DFT results

At the HSE06 level, Ge₃Si (P3m1) ((0001)-plane biaxial strain: -1%) shows a computed band-gap energy of 0.7 eV.
According to HSE06, HfCoP (P6̄m2) has a C13 of 132.1 GPa, a C33 of 252.7 GPa, a C44 of 104.2 GPa, a Poisson's ratio (Voigt–Reuss–Hill average) of 0.308, an aggregate compressional wave velocity VP of 5.573 km/s and a S-wave velocity of the polycrystalline material of 2.934 km/s.
According to r²SCAN+SOC, MgZrAu₂ (P6₃/mmc) has a density of states within about 0.2 eV of the Fermi energy of 0.403 states/eV per atom.
According to PET-OMAD-S (machine-learned potential), CdSnS2 (P4/mmm) has a heat of formation of -0.5 eV per atom.
At the r2SCAN level, CuInGa₄Te₈ (P4̄2m) shows a computed band-gap energy of 0.6 eV.
According to r²SCAN+D3(BJ), TiW₃S₅Te₃ (P3m1) (remark: without LO-TO splitting) has a maximum zone-center phonon frequency (no LO-TO splitting) of 426 cm⁻¹.
At the LDA level, Sc₃NiAl₄ (Im3̄m) shows a volume per atom of 17 Å3/atom.
At the rigid-ion Morse (force field) level, ilmenite-type MnSnO₃ (remark: not the ground state) shows a lowest zone-center optical phonon frequency (negative if imaginary) of 152.2 cm⁻¹.
When Ga3P2Sb (alloy, F-43m) is measured, the highest zone-centre phonon is 335 cm⁻¹ (film, Raman scattering). According to PBEsol, Ga₃P₂Sb (I4̄m2) ((001)-plane biaxial strain: +0.8%) (remark: without LO-TO splitting) has a maximum zone-center phonon frequency (no LO-TO splitting) of 339 cm⁻¹.
At the TM level, ScGa2N3 (Immm) shows a computed lowest direct band-gap energy E_dir of 1.734 eV.
According to PBEsol, Cu₂PtIn (I4/mmm) (remark: without LO-TO splitting) has a maximum zone-center phonon frequency (no LO-TO splitting) of 210 cm⁻¹.
According to LDA, CoAg3C6N6 (P-31m) (remark: doubtful: it relaxed to a cell whose proportions differ from the given one's by over 8%) has a low-frequency dielectric constant of 5.
According to HISS, MoSi5Sn6 (P3m1) has a volume per atom of 27 Å3/atom.
According to PET-OMat-S (machine-learned potential), Cd₂TlPN₄ (Pmn2₁) has a volume per atom of 14 Å3/atom.
At the PET-OMat-S (machine-learned potential) level, Ba₄MgTe₅ (R3̄m) shows a Voigt–Reuss–Hill shear modulus of 13.55 GPa, a Young's modulus (Voigt–Reuss–Hill average) of 35.39 GPa, a C11 of 42.70 GPa, a C12 of 24.45 GPa, a C13 of 22.56 GPa and a C33 of 49.46 GPa.
According to r2SCAN, VNb (Imma) has a density of states within about 0.4 eV of the Fermi energy of 1.518 states/eV per atom.